crystal; space group; system; functional; remark; result; observed
tetragonal InAg; #123; -; PBE; -; "calculated density 8.682 g/cc; average distance from each atom to its closest neighbor 3.105 Å; mean In–neighbor distance (12 nearest neighbors) 3.111 Å; mean Ag–neighbor distance (12 nearest neighbors) 3.111 Å"; -
Sr2Mg3InAg2; I4mm; -; r2SCAN; doubtful: it includes the strain energy of another functional's geometry; ΔH_mix relative to SrMg₂Ag (P4/mmm) and SrIn₂Ag (P4/mmm) -13.22 meV/atom; -
cubic ordered In₀.₀₆₂₅Ga₀.₉₃₇₅Sb; #217; -; r²SCANh; -; "computed largest E_g near the Fermi energy 0.600 eV; computed HOMO-LUMO gap 0.600 eV"; -
InAs; -; (110)-oriented film, thickness ≈ 9 Å, P substituted for the outermost As; PBE+D3(BJ); -; CBM depth below vacuum 4.26 eV; -
alpha-Ga; -; substitutional Al, substitution level 1/32; PBEsol; doubtful: the k-mesh, or the interpolation on it, may be too coarse; "a-axis lattice constant 4.447 Å; unit-cell parameter b 7.661 Å; c-axis length 4.561 Å"; -
CuPt-ordered GaAs₀.₅Sb₀.₅; #160; -; r2SCAN; -; DOS within ~0.4 eV of E_F 0.020 states/eV per atom; -
monoclinic ordered Ga₀.₇₅Al₀.₂₅As₀.₅P₀.₂₅Sb₀.₂₅; #6; -; PBEsol; -; enthalpy of formation -0.29 eV per atom; -
trigonal ordered Sc₀.₂₅Ga₀.₂₅Al₀.₅N; #156; Mg on the Al site (site 1 of 2), substitution level 1/8; PBEsol; -; "total magnetization of the cell 1 Bohr magnetons; maximum spin magnetic moment on a single atom 0.215 Bohr magnetons"; -
rutile ZnF₂; #136; ε_biaxial = +1.6%, strain plane (001); PBE; -; "a-axis lattice constant 4.880 Å; c-axis length 3.131 Å"; unstrained ZnF2 (P42/mnm): a = 4.715, c = 3.131 Å
tetragonal KInTe₂; #140; -; PET-OMat-S (machine-learned potential); -; enthalpy of formation -0.72 eV per atom; -
trigonal ordered Mg₀.₂₅Zn₀.₇₅O; #156; La on the Mg site, substitution level 1/4; WC; doubtful: it includes the strain energy of another functional's geometry; ΔE_sub 0.45 eV; -
(010)-oriented orthorhombic TaWMo surface; #38; 6.8-Å-thick slab; PET-OMAD-S (machine-learned potential); -; surface energy σ 3.15 J/m²; -
monoclinic ordered W₀.₂₅Mo₀.₇₅Te₂; #6; -; r²SCAN+D3(BJ); -; "a-axis lattice constant 6.304 Å; unit-cell parameter b 3.493 Å; c-axis length 14.11 Å"; -
HfZrSeS5; Pm; -; rev-vdW-DF2; doubtful: it includes the strain energy of another functional's geometry; enthalpy of formation -1.35 eV per atom; -
icosahedral boron arsenide (B₆As); -; C on the B site (next to 1 As and 5 B), x_C = 8.33%; PBE+D3; -; "computed largest E_g near the Fermi energy 2.452 eV; computed HOMO-LUMO gap 0.000 eV"; undoped B6As (R-3m): band gap 3.47 eV
(112̄0)-oriented trigonal Ge₂Si surface; #156; 4.0 Å film with H-terminated surfaces; PBEsol; -; "slab thickness between the outermost non-H nuclei 1.970 Å; shortest distance between non-H atoms 2.384 Å"; -
rhombohedral Co₂Ni₃Cu₂; #160; -; EAM (force field); -; "modulus of rigidity (Hill average) 70.57 GPa; polycrystalline Young's modulus (Hill) 183.8 GPa; elastic tensor component C11 279.1 GPa; elastic tensor component C12 109.4 GPa; elastic tensor component C13 83.01 GPa; elastic tensor component C33 286.4 GPa"; -
ilmenite NiTiO₃; #148; -; PBE; -; volume per atom 10.2 Å³ per atom; volume 10.11 Å³/atom (diffraction)
rhombohedral GeBiSbTe₄; #160; free-standing 2D crystal, 2-layer slab; rev-vdW-DF2; doubtful; ionisation energy 4.93 eV; -
Rh; -; (111)-oriented film, thickness ≈ 9 Å, Pt substituted for the outermost Rh; revPBE; -; work function Φ 5.38 eV; -
monoclinic CaMn₂Si₄O₁₂; #5; neutral O vacancy (site 3 of 6), 38-atom supercell, referenced to the pure elements; r2SCAN; -; formation energy 5.09 eV; -
cubic ordered PbSe₀.₇₅S₀.₂₅; #221; -; PBE; -; "modulus of rigidity (Hill average) 27.06 GPa; polycrystalline Young's modulus (Hill) 68.24 GPa; ΔH_mix relative to PbSe (Fm3̄m) and PbS (Fm3̄m) 9.261 meV/atom; VRH Poisson's ratio 0.261; v_L (polycrystal) 3.286 km/s; transverse acoustic velocity v_T in polycrystalline form 1.868 km/s"; -
Ba2ZrTiO6; P4mm; neutral Ba-on-Zr antisite, 40-atom cell; r²SCAN+D3(BJ)-ATM; doubtful: the moment doesn't fit the electron count, so bands are partly filled on this k-mesh; "total magnetization of the cell 1.333 Bohr magnetons; maximum spin magnetic moment on a single atom 0.145 Bohr magnetons"; -
(010)-oriented wolframite-type MgWO₄ surface; -; 5.8-Å-thick slab; PBEsol; -; ionisation energy 7.34 eV; -